Crystal; Symmetry; Case; Functional; Remark; Result; experiment
AlCu; Pmmn; +1.2% equibiaxial strain in (010); DFT-PBE; -; "largest Al–ligand distance in the first coordination shell 2.911 Å; out-of-plane strain normal to (010) -1.256 %"; -
sodium disulfide; Pm-3m; -; DFT-PBE; -; "average DOS within approximately ±0.2 eV of the Fermi level 0.935 states/eV per atom; mean magnitude of the group velocity on the Fermi surface 4.789 10⁵ m/s; total energy with respect to the P63/mmc structure 381.0 meV atom⁻¹"; -
Ca2FeSbO6; P21/m; 1.5 GPa; DFT-PBE; not the ground state; calculated bandgap 0.00 eV; -
VW3CN3; Cm; keeping the TaW3CN3 lattice; DFT-PBEsol; -; average DOS within approximately ±0.2 eV of the Fermi level 0.695 states/eV per atom; -
PtPd3Ge2Si2; Pm; -; DFT (LDA); -; average DOS within approximately ±0.2 eV of the Fermi level 0.250 states/eV per atom; -
CuBiO2; P3m1; 16 GPa; DFT-PBE; doubtful; "average nearest-neighbor distance 2.178 Å; distance from copper to the closest atom in its first coordination shell 2.159 Å"; -
Ga2B4N3P3; P3m1; -; rev-vdW-DF2; -; average DOS within approximately ±0.4 eV of the Fermi level 0.179 states/eV per atom; -
sodium orthoantimonate; P-43n; +1% equibiaxial strain in (111); DFT-r2SCAN; -; calculated smallest direct gap 2.961 eV; -
Sn2BiTaO6; Pmm2; -; rev-vdW-DF2; -; volume 16.6 A^3/atom; -
Ag2ClBr; Fd-3m; -; PET-MAD-S 1.6 (machine-learned potential); -; volume 22.8 A^3/atom; -
bcc molybdenum; -; -; DFT-PBEsol; -; "unit-cell edge length a 3.131 Å; crystallographic density Dx 10.39 g/cc; average nearest-neighbor distance 2.711 Å"; a = 3.147 Å (body-centred cubic), density 10.2 g/cm³ (bcc, 298 K)
HfSi3O8; P3; 1.5 GPa; DFT-PBEsol; -; electron effective mass m* 0.60 m0; -
InGaS2; P-6m2; -; DFT (LDA); -; harmonic average of the effective mass of holes over crystal directions 0.311 m0; -
Sr3SiSe; P3m1; 1 GPa; GLLB-SC; -; electron effective mass m* 0.49 m0; -
InAl2P3; P3m1; -; PET-MAD-S 1.6 (machine-learned potential); -; "elastic tensor component C44 34.64 GPa; ν (Hill average) 0.274; calculated Vickers hardness (empirical relation) 5.965 GPa; longitudinal wave speed cL in a polycrystal 6.237 km s⁻¹; polycrystalline transverse sound velocity 3.478 km s⁻¹; ΘD (elastic) 410.4 K"; -
Al2GaAs3; I-4m2; +3% equibiaxial strain in (110); DFT (LDA); -; out-of-plane strain normal to (110) -3.080 %; -
Ti4TeSe3; P-6m2; -; DFT-PBE; -; "average DOS within approximately ±0.2 eV of the Fermi level 0.656 states/eV per atom; isotropic shear modulus μ (Hill approximation) 67.44 GPa; modulus of elasticity (Hill average) 166.9 GPa; elastic tensor component C11 152.9 GPa; elastic tensor component C12 60.93 GPa; elastic tensor component C13 84.52 GPa"; -
VSnS4; P3m1; -; DFT (LDA); -; net magnetization 0.17 Bohr magnetons per atom; -
Ta3CN2; Amm2; under uniaxial strain of +1.5% in the [010] direction; DFT-PBEsol; -; "largest N–ligand distance in the first coordination shell 2.192 Å; average transverse strain -0.389 %"; -
AlB3As4; Imm2; -; PBE+D3(BJ); -; "crystallographic density Dx 3.929 g/cc; average nearest-neighbor distance 2.013 Å; unit-cell edge length a 3.520 Å; length of lattice vector b 13.76 Å; cell length c 6.269 Å; average distance from the As site to its first coordination shell 2.017 Å"; -
TiSn; P-3m1; -; DFT-PBE; -; "crystallographic density Dx 5.671 g/cc; average nearest-neighbor distance 2.769 Å; unit-cell edge length a 4.409 Å; cell length c 5.795 Å; mean bond length between the Ti site and its 4 nearest neighbours 2.850 Å"; -
RuNbO4; Cmmm; -; DFT-PBE; -; "average DOS within approximately ±0.2 eV of the Fermi level 0.652 states/eV per atom; largest local spin magnetic moment μ_spin 0.004 μB"; -
Fe5Co2MnNi2; P4/mmm; -; PET-OMat-S (machine-learned potential); -; volume 11.4 A^3/atom; -
titanium(III) fluoride; -; 2D sheet; DFT-PBEsol; -; "average DOS within approximately ±0.2 eV of the Fermi level 1.019 states/eV per atom; DOS spin polarization near EF 100 %; largest local spin magnetic moment μ_spin 0.815 μB"; -
KLaO2; R-3m; -; DFT (LDA); -; harmonic average of the effective mass of holes over crystal directions 1.501 m0; -
Pb2HfTiO6; Pmm2; -; DFT-PBEsol; doubtful; harmonic average of the effective mass of holes over crystal directions 0.504 m0; -
SnGe5; P3m1; -; DFT (LDA); -; average DOS within approximately ±0.2 eV of the Fermi level 0.080 states/eV per atom; -
AlPt3; Pm-3m; -; DFT-PBE; -; average DOS within approximately ±0.4 eV of the Fermi level 0.574 states/eV per atom; -
MnFeNi6; P4/mmm; +2.4% biaxial strain parallel to (110), zero out-of-plane strain; MEAM (force field); -; "energy relative to the unstrained structure 15.99 meV atom⁻¹; average of the two in-plane principal stresses (tension taken as positive) 8.900 GPa"; -
FeCoB2; P21/m; -; PET-OMat-S (machine-learned potential); without LO-TO splitting; ω_max(Γ) 693 cm^-1; -
LaCrGe3; P63/mmc; +3% equibiaxial strain in (10-10); DFT (LDA); -; "average DOS within approximately ±0.2 eV of the Fermi level 0.414 states/eV per atom; DOS spin polarization near EF -51.56 %; largest local spin magnetic moment μ_spin 1.380 μB"; unstrained LaCrGe3 (hexagonal BaNiO3-type, P63/mmc): ordered moment 1.22 μB (for Cr, neutron diffraction)
Pt2S2SeTe; Cm; under uniaxial strain of -3% in the [100] direction; PET-OMat-S (machine-learned potential); doubtful: it relaxed to a cell whose proportions differ from the given one's by over 8%; "energy relative to the unstrained structure 1.308 meV atom⁻¹; uniaxial stress (tension positive) -0.660 GPa"; -